Calculated properties

Task: estimate the LDA result for wurtzite boron phosphide (+0.5% biaxial strain parallel to (0001)) (remark: without LO-TO splitting).
Answer: highest phonon wavenumber at q = 0 (without LO–TO splitting) 814 cm⁻¹
As measured, unstrained BP (zinc blende, F-43m) has a highest zone-centre phonon of 794 cm⁻¹ (300 K, Raman scattering).